First-principles data

According to rev-vdW-DF2+SOC, trigonal chromium thiochloride (space group P3m1, no. 156) (under 2 GPa pressure) has a largest spin moment on one atom of 2.898 μB and a largest orbital moment on one atom, in size of 0.017 μB.

At the PBEsol level, B2 TiRu (space group Pm-3m) shows an elastic constant C44 of 94.01 GPa, a Poisson's ratio (Hill average) of 0.286, a longitudinal speed of sound in a polycrystal of 6.685 km/s, a transverse speed of sound in a polycrystal of 3.659 km/s and an elastic Debye temperature of 502.8 K.

According to r²SCAN, tetragonal Pd2PtCd (space group P4/mmm, no. 123) has a volume of 15.9 Å³ per atom.

According to r²SCAN, Y2TiFe3Ge4 (space group C222) has a net magnetic moment of 0.66 μB per atom.

According to PBEsol, tetragonal Al4TlRh5 (space group P4/mmm, no. 123) (+3.6% shear deformation between [100] and [001]) has a density of states within about 0.2 eV of the Fermi level of 0.265 states/eV per atom, an energy relative to the unstrained cell of 3.267 meV/atom and a shear stress of 2.042 GPa.

According to optB86b-vdW, InN (space group F-43m) has a volume of 15.8 Å³ per atom. In the lab, InN (P63mc) shows a volume of 15.39 Å³/atom (diffraction).

At the r²SCAN level, cubic La2CaO4 (space group Fd-3m, no. 227) shows a computed smallest direct gap of 4.418 eV.

At the HISS level, monoclinic Fe3MnB4 (space group C2/c, no. 15) shows a density of states within about 0.4 eV of the Fermi level of 0.235 states/eV per atom, a spin polarisation near the Fermi level of -12.84 % and a largest spin moment on one atom of 3.046 μB.

According to r²SCAN, cubic MoTa4Ti (space group F-43m, no. 216) has a density of 13.15 g/cm³, a mean distance to the nearest neighbour of 2.838 Å, a lattice constant a of 7.597 Å and a mean distance from the Ta site to its 6 nearest neighbours of 2.686 Å.

According to GAM, rhombohedral NbTi2Hf2N5 (space group R-3m, no. 166) (remark: doubtful: it includes the strain energy of another functional's geometry) has a formation energy of -0.88 eV per atom.

According to r²SCAN, MnCu3Te4 (space group P-43m) has a density of states within about 0.2 eV of the Fermi level of 0.561 states/eV per atom, a spin polarisation near the Fermi level of 10.52 % and a largest spin moment on one atom of 3.887 μB.

According to v2-sregTM, Mn2AgSnTe4 (space group I-42m) has a net magnetic moment of 0.00 μB per atom.

According to r²SCAN, triclinic strontium acetylide (space group P-1, no. 2) (P-1 (form 2) before relaxation) (remark: doubtful: it includes the strain energy of another functional's geometry) has an energy relative to the P-1 (form 1) structure of 0.020 meV/atom.

According to r²SCAN, tetragonal ZnCu2Sc3 (space group P4/mmm, no. 123) has a bulk modulus of 91 GPa.

At the PBEsol level, MnPdTe (space group R3m) shows a density of states within about 0.4 eV of the Fermi level of 0.315 states/eV per atom and a largest spin moment on one atom of 4.076 μB.

According to PBEsol, orthorhombic Bi3RbCs (space group Fmmm, no. 69) has a density of states within about 0.2 eV of the Fermi level of 0.273 states/eV per atom.

According to r²SCAN, tetragonal PtNi2Ti (space group P4/mmm, no. 123) has a volume of 12.7 Å³ per atom.

At the r2SCAN-L level, trigonal Re3S4Se2 (space group P3m1, no. 156) (remark: doubtful: it includes the strain energy of another functional's geometry) shows a formation energy of -0.27 eV per atom.

According to HSE12, cubic aluminium nitride (space group Fm-3m, no. 225) (uniaxial [110] strain of -2%) has a computed band gap of 6.57 eV. In experiments on unstrained AlN (2H, P63mc), the band gap is 6.2 eV (direct).

According to PET-MAD-S 1.6 (machine-learned potential), cubic Rh12V3Nb (space group Im-3m, no. 229) has a shear modulus (Hill average) of 137.4 GPa, a Young's modulus (Hill average) of 345.7 GPa, an elastic constant C11 of 368.9 GPa, an elastic constant C12 of 172.8 GPa, an elastic constant C44 of 172.2 GPa and a Poisson's ratio (Hill average) of 0.258.

At the LAK level, Pb3Ge5Se2Te6 (space group Cm) (-0.5% uniaxial strain along [100]) shows a mean electron effective mass of 0.43 electron masses.

At the r²SCAN level, W2Mo3N5 (space group P-6m2) shows a density of states within about 0.2 eV of the Fermi level of 0.581 states/eV per atom.

At the r2SCAN+D3(BJ) level, trigonal Ti4S2Se5Te (space group P3m1, no. 156) shows a density of 4.951 g/cm³, a mean distance to the nearest neighbour of 2.519 Å, a lattice constant a of 3.524 Å, a lattice constant c of 24.27 Å and a mean distance from the Ti site to its 6 nearest neighbours of 2.542 Å.

According to r²SCAN, hexagonal GaRhGd (space group P-62m, no. 189) (keeping the LaRhGa lattice) has a net magnetic moment of 2.43 μB per atom.